NdIr$_{3}$Si$_{2}$ (space group Imma, #74) by r2SCAN meta-GGA → current spin polarisation (positive for majority spin) 0.00 %, smallest principal value of the plasma frequency tensor 2.53 eV, maximum directional plasma frequency ω$_{p}$,max 4.81 eV, ρ$_{0λ}$ 26.1 10⁻¹⁶ Ω m², resistivity–mean free path product along the most favorable axis 16.0 10⁻¹⁶ Ω m², ρ × λ (worst-case axis) 39.9 10⁻¹⁶ Ω m²
C15 LuFe2 (space group Fd-3m) by r2SCAN meta-GGA → mass per unit volume 10.15 g cm⁻³, ΔE vs. competing phases 5 meV per atom, atomisation energy per atom 4.61 eV/atom, DOS at E$_{F}$ 1.01 per eV per atom
Mo$_{2}$OsB$_{2}$ (space group Pnnm, #58) by r2SCAN meta-GGA → mass per unit volume 12.08 g cm⁻³, ΔE vs. competing phases 49 meV per atom, atomisation energy per atom 6.69 eV/atom, DOS at E$_{F}$ 0.56 per eV per atom
LaNi2Si (space group R-3m) by r2SCAN meta-GGA → average volume per atom 17.4 Å^3/atom [observed: volume = 17.63 Å³/atom (293 K, diffraction)]
α-Ge$_{3}$N$_{4}$, gallium incorporated on the germanium sublattice (GaGe) by r²SCAN, against HSE06's band edges → defect acceptor level above the valence band edge 0.97 eV, depth of the deepest CTL from the closest band edge 0.97 eV, defect PL peak position 2.11 eV, classical energy barrier to non-radiative capture at the defect 1.55 eV
TmPt3 (space group Pm-3m) by r2SCAN meta-GGA → mass per unit volume 18.77 g cm⁻³, ΔE vs. competing phases -144 meV per atom, DOS at E$_{F}$ 0.72 per eV per atom
BiSbO$_{4}$ (space group Pnna, #52) by HSE06 hybrid DFT → calculated smallest direct band-gap energy E$_{g}$,dir 4.33 eV
RhGa$_{15}$Ge$_{4}$Sb$_{8}$Te$_{4}$ (space group Cm, #8), (10-1) face by r²SCAN+rVV10 → E$_{surf}$ 0.68 J/m2
Rh$_{2}$ZnSi (space group Fm-3m, #225), (210) face by r2SCAN meta-GGA → E$_{surf}$ 1.64 J/m2
CoGa$_{3}$ (space group P4$_{2}$/mnm, #136) by r2SCAN meta-GGA → bulk modulus 113 GPa
Hf2Ge (space group P-62m) by r2SCAN meta-GGA → magnetic moment 0.00 μ_B/atom
Ca$_{3}$NdMn$_{4}$O$_{12}$ (space group Pm, #6) by r²SCAN, for its lowest face → surface energy γ 1.34 J/m2, WF 5.34 eV
Zr2MnFe3 (space group R-3m) by r2SCAN meta-GGA → calculated VBM–CBM gap 0.00 eV
Mn7As10O18Cl8 (space group P-1) by r²SCAN+U+rVV10 → calculated smallest direct band-gap energy E$_{g}$,dir 2.37 eV
Cu$_{2}$SiSe$_{3}$ (space group Cc, #9), neutral selenium vacancy (VSe) by r²SCAN+rVV10 → vacancy-induced change in total magnetic moment 0.00 μB
BiCuO$_{2}$ (space group P2$_{1}$/m, #11), (001) face by HSE06, as a correction to r²SCAN+rVV10 → ionisation energy (IE) of the most stable crystal face calculated with HSE06 5.09 eV, E$_{vac}$ − E$_{C}$ (HSE06) 3.26 eV
Cu$_{3}$Te$_{2}$ (space group P4mm, #99), (100) face by r2SCAN meta-GGA → work function 5.03 eV
Sm$_{4}$O$_{4}$Se$_{3}$ (space group Amm2, #38) by r²SCAN+rVV10 → m$_{e}$* 0.24 m0
GaCr$_{4}$S$_{8}$ (space group F-43m, #216), (100) face by r2SCAN meta-GGA → r2SCAN E$_{ads}$(H$_{2}$, molecular) -0.09 eV
CdIn4Sb4Se (space group R3m), interstitial F by the study of a defect (r²SCAN+rVV10, against HSE06's band edges) → defect formation energy at mid-gap under the most favorable growth conditions 0.40 eV, formation energy of the interstitial with the Fermi level at midgap, referenced to the pure element -3.24 eV
ordered GeTe$_{0.5}$Se$_{0.5}$ (space group Pmc2$_{1}$, #26) by r²SCAN+D4 → average volume per atom 26.4 Å^3/atom
InP, sodium incorporated on the indium sublattice (NaIn) by r²SCAN+rVV10, against HSE06's band edges → defect PL peak position 0.38 eV, classical energy barrier to non-radiative capture at the defect 0.12 eV
ZrInAl (space group I4$_{1}$/amd, #141), (001) face by r2SCAN meta-GGA → r2SCAN E$_{ads}$(NH$_{3}$, molecular) -1.02 eV
Co$_{2}$AlGe (space group Fm-3m, #225), (331) face by r2SCAN meta-GGA → work function 4.46 eV
AlB$_{15}$As$_{8}$P$_{8}$ (space group C2, #5), (001) face by r2SCAN meta-GGA (remark: may be polar) → E$_{surf}$ 1.87 J/m2
BaAgBi (space group P63/mmc) by r²SCAN+rVV10 → average volume per atom 32.7 Å^3/atom [observed: volume = 32.39 Å³/atom (diffraction)]
AgW$_{7}$Se$_{16}$ (space group Cm, #8) by r²SCAN+rVV10 → average volume per atom 21.2 Å^3/atom
LaPd$_{5}$ (space group P6/mmm, #191), (30-31) face by r2SCAN meta-GGA → work function 4.08 eV
MgZn$_{2}$S$_{3}$ (space group Cmc2$_{1}$, #36) by r²SCAN+rVV10 → bulk modulus 73 GPa
La2BeGa2O7 (space group P-421m) by HSE06 hybrid DFT → formation energy from the elements -2.79 eV/atom
Zr$_{2}$Ni$_{7}$ (space group C2/m, #12), (011) face, spin polarisation off by r2SCAN meta-GGA → E$_{surf}$ 2.50 J/m2
Co$_{3}$CdN (space group Pm-3m, #221), (110) face by r2SCAN meta-GGA → work function 4.47 eV